First-principles data

Calculations on Pt6Ta2Si (P-6) with GGA-PBEsol yield a volume of 15.3 Å³/atom.
With GGA-PBE, we obtain for ordered Sn0.25Si0.75 (P3m1, #156) a volume of 23.9 Å³/atom.
Calculations on SiAs2O7 (P21/c) with GGA-PBEsol yield a volume of 10.7 Å³/atom.
Calculations on InGaO3 (R3c, #161) with GGA-PBEsol yield a volume of 11.1 Å³/atom. When InGaO3 (P63/mmc) is measured, the volume is 11.42 Å³/atom (diffraction).
Calculations on HfTi3NbN5 (Imm2) with r²SCAN yield a volume of 10.2 Å³/atom.
With r2SCAN+rVV10+SOC, we obtain for Zr5CuSn3 (P63/mcm) a volume of 20.9 Å³/atom.
Calculations on Ta2S5 (C2/m, #12) with PBE+D3(BJ) yield a volume of 20.1 Å³/atom.
Calculations on ordered PtGe0.5Si0.5 (P2_1/m, #11) with GGA-PBEsol yield a volume of 15.6 Å³/atom.